First-principles data

* monoclinic VTi5C6 (C2/m, #12): DFT-LDA (remark: doubtful: it includes the strain energy of another functional's geometry) heat of formation -0.92 eV per atom
* C9H11ClN2O (P-1), at 0.5 GPa: optB88-vdW theoretical Eg (direct) 2.884 eV
* monoclinic NiPdTi2Si4 (Pm, #6), -1.2% uniaxial strain parallel to [010]: r2SCAN meta-GGA longest Si bond length in the first coordination shell 2.912 Å, ⟨ε⊥⟩ 0.603 %
* cubic Zn3PtBa (Pm-3m, #221): r2SCAN meta-GGA polycrystalline Poisson's ratio ν (Hill average) 0.320
* tetragonal ZnRuY2C (P4/mmm, #123), biaxial ε∥ = +1%, (100) plane: PET-OMat-S (machine-learned potential) E(ε) − E(0) 3.656 meV per atom, mean in-plane normal stress in the tension-positive convention 2.973 GPa
* monoclinic Sn4AtI7 (Cm, #8), in the unit cell of Pb4AtI7: r2SCAN meta-GGA electron band mass 0.34 m_e
* rhombohedral Ni2WSi3 (R3m, #160): RPA@r2SCAN heat of formation -0.06 eV per atom
* trigonal Mo4Ti5 (P-3m1, #164), biaxial ε∥ = -2.4%, (10-10) plane: EAM (force field) E(ε) − E(0) 18.34 meV per atom, mean in-plane normal stress in the tension-positive convention -7.589 GPa
* rhombohedral Fe (R-3m, #166): DFT (PBEsol) electronic DOS in a window of about ±0.2 eV centered on the Fermi energy 1.296 states/eV per atom, mean Fermi speed 3.095 10⁵ m/s
* rhombohedral Sn6AuCu3 (R-3m, #166): OFR2 electronic DOS in a window of about ±0.2 eV centered on the Fermi energy 0.415 states/eV per atom
* o-HfO2 (Pca2_1, #29), -0.75% uniaxial strain parallel to [001]: HSE06 hybrid DFT electron band mass 1.73 m_e
* tetragonal Pt9Cr2Ti (P4/mmm, #123): AM05 magnetic moment 0.46 μB/atom
* monoclinic In2Sc2Se3Te3 (Pm, #6), pressurized to 4 GPa: OFR2 electronic DOS in a window of about ±0.2 eV centered on the Fermi energy 0.264 states/eV per atom
* tetragonal Al4InP4As (I-4, #82): DFT (PBEsol) cell volume per atom 21.8 A^3/atom
* CaPAsO6 (P312), on the lattice of CaSbAsO6: r2SCAN meta-GGA (remark: doubtful) hole effective mass (harmonic mean over directions) 4.189 m_e
* CsMgP (P4/nmm): r2SCAN meta-GGA Voigt–Reuss–Hill shear modulus 18.37 GPa, aggregate Young's modulus Y (VRH) 43.26 GPa, elastic stiffness coefficient c11 68.13 GPa, elastic stiffness coefficient c12 8.29 GPa, elastic stiffness coefficient c13 13.19 GPa
* TiAg2Al (P4/mmm): rMS-RPBEl cell volume per atom 16.7 A^3/atom
* rhombohedral NiCaBr6 (R-3, #148): PBEsol+U Voigt–Reuss–Hill shear modulus 11.28 GPa, aggregate Young's modulus Y (VRH) 30.97 GPa, elastic stiffness coefficient c11 56.17 GPa, elastic stiffness coefficient c12 30.27 GPa, elastic stiffness coefficient c13 32.36 GPa
* monoclinic TiSrN2O8 (C2/c, #15), biaxial ε∥ = -3.6%, (100) plane: r2SCAN meta-GGA E(ε) − E(0) 18.32 meV per atom, mean in-plane normal stress in the tension-positive convention -6.717 GPa
* CuPt-ordered Ga2PAs (R3m), at 1 GPa: DFT-LDA theoretical Eg (direct) 0.994 eV [measured: GaP0.5As0.5 (alloy, F-43m): smallest direct gap 2.04 eV (polycrystal, 1e+17 carriers per cm³, 300 K, electroreflectance)]
* hexagonal BiAgSr (P-6m2, #187): r2SCAN meta-GGA cell volume per atom 31.1 A^3/atom [measured: BiAgSr (P63/mmc): volume 29.10 Å³/atom (diffraction)]
* Hf2Ta3Al6 (Cmmm): LAK (remark: doubtful: it includes the strain energy of another functional's geometry) heat of formation -0.29 eV per atom
* C3H3N7S3 (P-1): HSE06+D3(BJ) theoretical Eg (direct) 1.735 eV
* tetragonal MgCuAgSiS4 (I-4, #82): TASK theoretical band gap Eg 2.91 eV